| Formula | Symmetry | System | Method | Remark | Result | experiment |
|---|---|---|---|---|---|---|
| tetragonal La2MnN2Cl2 | I4/mmm | - | MACE-MPA-0 (machine-learned potential) | doubtful: it relaxed to a cell whose proportions differ from the given one's by over 8% | atomic volume 19.5 Å3/atom | - |
| tetragonal La2RuAlO6 | P4/mmm | - | DFT-PBE | doubtful: it includes the strain energy of another functional's geometry | formation energy -2.68 eV/atom | - |
| trigonal VSnTe4 | P3m1 | - | DFT (LDA) | - | total magnetic moment per atom 0.25 Bohr magnetons per atom | - |
| trigonal ordered Sn0.5Ge0.5O2 | P321 | at 1 GPa | DFT-r2SCAN | - | atomic volume 19.9 Å3/atom | - |
| trigonal TiMoN2 | P-3m1 | at 10 GPa | DFT-PBEsol | doubtful | average electron speed at the Fermi level 3.620 10⁵ m/s | - |
| hexagonal Sc7V | P-6m2 | - | BLYP | doubtful: it includes the strain energy of another functional's geometry | formation energy 0.12 eV/atom | - |
| HfTe2 | P-3m1 | - | optB88-vdW | - | atomic volume 31.8 Å3/atom | - |
| orthorhombic Co2PtNi | Cmmm | - | DFT-r2SCAN | - | mean density of states in a window of roughly ±0.2 eV centred on EF 0.760 states/eV per atom; average electron speed at the Fermi level 4.037 10⁵ m/s; DOS spin polarization near EF -62.53 %; largest local spin magnetic moment μ_spin 2.043 μB | - |
| tetragonal Fe2Pt3Ni3 | P-4m2 | - | DFT-PBE | - | a-axis length 3.733 Å; lattice parameter c 7.560 Å; mass density 13.76 g/cc; average distance from each atom to its closest neighbor 2.609 Å | - |
| Ca2MnNiO6 | P4/mmm | - | DFT-PBEsol | - | total magnetic moment per atom 0.25 Bohr magnetons per atom | - |
| hexagonal WReS2Se2 | P-6m2 | at 4 GPa | PBE+D3(BJ) | - | total magnetic moment per atom 0.08 Bohr magnetons per atom | - |
| A15 Ti3Ir | Pm-3n | under biaxial strain of -3% in the (111) plane | MACE-MPA-0 (machine-learned potential) | - | atomic volume 15.1 Å3/atom | unstrained Ti3Ir (Pm-3n): volume 15.64 Å³/atom (diffraction) |
| rhombohedral Hf5Al2C3 | R-3m | - | SevenNet-l3i5 (machine-learned potential) | - | bulk modulus B 141 GPa | - |
| Hf4SSe6Te | P3m1 | - | rev-vdW-DF2 | - | atomic volume 25.5 Å3/atom | - |
| Sn3Ge4Te7 | C2/m | - | DFT-r2SCAN | - | formation energy -0.10 eV/atom | - |
| half-Heusler LiZnP | - | ε_[110] = +0.75%, uniaxial | HSE06@PBE | - | calculated Eg (direct) 2.578 eV | - |
| tetragonal Sr2ZrSnO6 | I4/m | - | PBE+SOC | doubtful | hole effective mass (harmonic mean over directions) 2.362 m₀ | - |
| Zr2S3Se | P3m1 | - | rev-vdW-DF2 | - | atomic volume 23.5 Å3/atom | - |
| tetragonal ordered Hf0.4Zr0.2Ti0.4N | I4/mmm | - | PET-OMat-S (machine-learned potential) | - | atomic volume 11.1 Å3/atom | - |
| B2 TiPt | Pm-3m | - | DFT-PBEsol | - | atomic volume 15.5 Å3/atom | volume 16.26 Å³/atom (diffraction) |
| SnGeS2 | P4/mmm | - | DFT-PBEsol | - | atomic volume 21.5 Å3/atom | - |
| tetragonal ordered Sc0.5Ga0.5N | P4/mmm | - | DFT-PBEsol | - | atomic volume 10.5 Å3/atom | - |
| orthorhombic Ba2TiPbO6 | Amm2 | - | DFT-r2SCAN | - | CBM effective mass 0.48 m₀ | - |
| rhombohedral ordered Cd0.5Hg0.5S0.5Se0.5 | R3m | under biaxial strain of -3% in the (0001) plane, other dimensions fixed | Stillinger-Weber (force field) | without LO-TO splitting | highest Γ-point phonon frequency 362 cm⁻¹ | - |
| orthorhombic BaCaNI | Pmm2 | at 1 GPa | PET-OMat-S (machine-learned potential) | - | atomic volume 33.4 Å3/atom | - |
| orthorhombic AuSn2Sb2 | Aea2 | under biaxial strain of -1% in the (001) plane | SevenNet-0 (machine-learned potential) | - | atomic volume 26.7 Å3/atom | - |
| cubic CsGaO2 | Fd-3m | at 10 GPa | DFT (LDA) | - | atomic volume 17.4 Å3/atom | - |
| Sr2VTaO6 | P4/mmm | - | DFT-PBEsol | - | total magnetic moment per atom 0.19 Bohr magnetons per atom | - |
| tetragonal Nb3Si | P4_2/n | with the lattice vectors of Zr3Si | DFT (LDA) | - | calculated band gap 0.00 eV | unstrained Nb3Si (phase not stated): band gap 0 eV (a metal, no gap) |
| W2MoO9 | P4/mmm | - | TPSS | doubtful: it includes the strain energy of another functional's geometry | formation energy -1.97 eV/atom | - |
| monoclinic Ga3AlN2AsP | Cm | under biaxial strain of -0.75% in the (010) plane | PET-OMat-S (machine-learned potential) | - | atomic volume 16.1 Å3/atom | - |
| tetragonal TiAlSb2 | P-4m2 | - | DFT-PBE | - | formation energy 0.09 eV/atom | - |